First-principles data

| Crystal | Symmetry | System | Functional | Volume [Å³/atom] | observed |
|---|---|---|---|---|---|
| AsNO | I2₁2₁2₁ | - | DFT-PBEsol | 15 | - |
| PbO2 | Pnma | -0.75% biaxial strain in the (010) plane | DFT-r2SCAN | 13 | unstrained PbO2 (P42/mnm): volume = 13.87 Å³/atom (diffraction) |
| In₂Au | Pnma | +1% biaxial strain in the (010) plane | DFT-PBEsol | 22 | unstrained In2Au (Fm-3m): volume = 22.91 Å³/atom (diffraction) |
| Sr2Pd2TeSeO12 | C2 | - | DFT-PBEsol | 14 | - |